{"compound": "C15 NbCr2", "space_group": "Fd-3m", "method": "r2SCAN+D4", "cell parameter a [Å]": 6.901, "lab value": "a = 6.99 Å (MgCu2 type)"}
{"compound": "CoF2", "space_group": "P42/mnm", "method": "vdW-DF2", "cell parameter a [Å]": 4.781, "lattice parameter c [Å]": 3.280, "lab value": "a = 4.7, c = 3.18 Å (rutile)"}
{"compound": "Cu3Mg(OH)6Cl2", "space_group": "P-3m1", "method": "revTPSS", "cell parameter a [Å]": 6.234, "lattice parameter c [Å]": 5.803, "lab value": "a = 6.273, c = 5.747 Å (293 K, diffraction)"}
{"compound": "Ba1 Mn2 Sb2", "space_group": "I4/mmm", "method": "BLYP", "cell parameter a [Å]": 4.464, "lattice parameter c [Å]": 14.631, "lab value": "a = 4.397, c = 14.33 Å (tetragonal ThCr2Si2-type, single crystal, 300 K, single-crystal XRD)"}
{"compound": "Li2 Mo1 O6 Te1", "space_group": "P2_1/c", "method": "vdW-DF3-opt2", "cell parameter a [Å]": 5.358, "lattice parameter b [Å]": 13.056, "lattice parameter c [Å]": 8.421, "lattice angle β [deg]": 124.92}
{"compound": "Li3 N1", "space_group": "P6/mmm", "method": "SCAN", "cell parameter a [Å]": 3.600, "lattice parameter c [Å]": 3.849, "lab value": "a = 3.652, c = 3.87 Å (hexagonal alpha-Li3 N1, X-ray diffraction)"}
{"compound": "PrFe4P12", "space_group": "Im-3", "method": "PBE", "cell parameter a [Å]": 7.823, "lab value": "a = 7.815 Å (filled skutterudite)"}
{"compound": "filled skutterudite LaOs4Sb12", "method": "PBE+D3", "cell parameter a [Å]": 9.318, "lab value": "a = 9.303 Å (filled skutterudite)"}
{"compound": "beta-NiGa", "method": "rev-vdW-DF2", "cell parameter a [Å]": 2.902, "lab value": "a = 2.879 Å (β, CsCl type)"}
{"compound": "DyCuGe", "space_group": "P63mc", "method": "HSEsol", "cell parameter a [Å]": 4.218, "lattice parameter c [Å]": 7.095, "lab value": "a = 4.231, c = 7.179 Å (polycrystal, 300 K, powder XRD)"}
{"compound": "LiGaSe2", "space_group": "Pna21", "method": "r2SCAN0", "cell parameter a [Å]": 6.846, "lattice parameter b [Å]": 8.247, "lattice parameter c [Å]": 6.557, "lab value": "a = 6.832, b = 8.237, c = 6.535 Å (diffraction, on the paper's own axes)"}
{"compound": "Heusler Co2TiSn", "space_group": "Fm-3m", "method": "RPBE", "cell parameter a [Å]": 6.142, "lab value": "a = 6.077 Å"}
{"compound": "alpha-Na2B4O7", "method": "PBEsol", "cell parameter a [Å]": 6.552, "lattice parameter b [Å]": 8.674, "lattice parameter c [Å]": 10.515, "lattice angle α [deg]": 93.15, "lattice angle β [deg]": 94.49, "lattice angle γ [deg]": 90.72}
{"compound": "Ta5Ge3", "space_group": "I4/mcm", "method": "LAK", "cell parameter a [Å]": 6.688, "lattice parameter c [Å]": 12.155, "lab value": "a = 6.6, c = 12.01 Å (α, tetragonal)"}
{"compound": "C2 Mg1 Na2 O6", "space_group": "R-3", "method": "r2SCAN+rVV10", "cell parameter a [Å]": 4.913, "lattice parameter c [Å]": 16.115, "lab value": "a = 4.946, c = 16.422 Å (diffraction)"}
{"compound": "Br3 Mo1", "space_group": "Pmmn", "method": "r2SCAN+D4", "cell parameter a [Å]": 6.152, "lattice parameter b [Å]": 11.529, "lattice parameter c [Å]": 6.657, "lab value": "a = 6.077, b = 11.442, c = 6.605 Å (298 K, diffraction, on the paper's own axes)"}